Calculated properties

NbSi3C2Ge2 (Amm2) (at p = 5 GPa) was studied in GGA-PBEsol, where its maximum distance from Ge to its first-shell neighbors equals 2.532 Å and its volume strain εV equals -3.671 %.

Within MACE-MPA-0 (machine-learned potential), HfTiNb2N4 (P2/m) (remark: without LO-TO splitting) is found to have a highest Γ-point phonon frequency of 548 cm^-1.

Within SevenNet-l3i5 (machine-learned potential), HfSi5C5Sn (P3m1) is found to have an E_f of 0.14 eV atom⁻¹.

BST 50/50 (BaSrTi2O6) (P4/mmm) was studied in r²SCAN, where its calculated minimum vertical band gap equals 2.490 eV. Experiment gives BaSrTi2O6 (alloy, Pm-3m) a smallest direct gap of 3.96 eV (film, optical transmittance).

Zr2TiVSi8 (P2) was studied in MACE-MPA-0 (machine-learned potential), where its G_Hill equals 88.51 GPa and its Hill Young's modulus EH equals 221.6 GPa.

Within GGA-PBEsol, rock-salt CrN (Fm-3m) (remark: not the ground state) is found to have a K0 of 223 GPa. As measured, it has a bulk modulus of 257 GPa (powder, 300 K, synchrotron X-ray diffraction in a large-volume press).

Sn2BiTaO6 (Pmm2) was studied in rVV10 (remark: without LO-TO splitting), where its highest Γ-point phonon frequency equals 812 cm^-1.

Within GGA-PBEsol, wurtzite zinc monoselenide (P63mc) (biaxially strained by -0.75% in the (0001) plane) is found to have a min. optical phonon freq. at Γ (imag. as negative) of 50.14 cm^-1.

Nb2VCN2 (P-3m1) was studied in SevenNet-0 (machine-learned potential), where its E_f equals -0.80 eV atom⁻¹.

Within r2SCAN+rVV10, Fe2CoPt (Immm) is found to have a density of electronic states g(E) within roughly 0.2 eV on either side of the Fermi level of 0.598 states/eV per atom, a Fermi-surface average of vF of 4.191 10⁵ m/s, a spin polarisation near the Fermi level of -60.29 % and a maximum site-projected spin moment of 3.036 μ_B.

Within r²SCAN, a sheet of SnCdO2 is found to have an average in-plane Young's modulus of the sheet of 20.99 N/m.

SrMgTi2O6 (Fm-3m) was studied in RPBE, where its V/N equals 12.1 Å³ per atom.

Within r²SCAN, a sheet of MgCdCl4 (+1% uniaxial strain in its plane, at right angles to a shortest lattice vector) is found to have a conduction band minimum below the vacuum level of 3.22 eV.

SrCaSn2O6 (Fm-3m) was studied in r²SCAN (remark: doubtful: it includes the strain energy of another functional's geometry), where its E_f equals -2.42 eV atom⁻¹.

Within SCAN, InVP2Br2 (P-6m2) (biaxially strained by -1% in the (0001) plane) is found to have a calculated VBM–CBM gap of 0.00 eV.

Hf3TiO8 (C222) was studied in HSE, where its calculated minimum vertical band gap equals 4.703 eV.